Calculated properties

formula & symmetry & case & method & result & measured \\
\hline
Co₃Pt₆NiPd₂ & P1̄ & - & DFT (PBEsol) & VRH Poisson's ratio 0.312; longitudinal sound velocity vl (polycrystalline) 4.905 km/s; speed of sound (shear waves, polycrystal) 2.562 km/s; ΘD (elastic) 356.7 K & - \\
chalcopyrite MgSiP₂ & - & - & vdW-DF3-opt1 & volume per atom 20.9 Å3/atom & volume 20.65 Å³/atom (diffraction) \\
ferroelectric LiNbO₃ & R3c & +1.2% uniaxial deformation along [0001] & DD-r2SCANH & calculated band-gap energy 5.72 eV & unstrained LiNbO3 (R3c): band gap 3.88 eV (UV absorption edge) \\
hexagonal Pd₂Ge & P6̄2m & ε_biax = -3% in the (0001) plane & hybrid DFT (HSE06) & volume per atom 14.7 Å3/atom & - \\